According to DFT-PBE, white tin (tin) has a resistivity times mean free path, ρλ (in the basal plane) of 7.875 10⁻¹⁶ Ω m² and a resistivity times mean free path, ρλ (along c) of 9.489 10⁻¹⁶ Ω m².

At the DFT (LDA) level, ScRbS2 (space group R-3m) shows a volume of 23 Å³/atom. When ScRbS2 (R-3m) is measured, the volume is 23.98 Å³/atom (293 K, diffraction).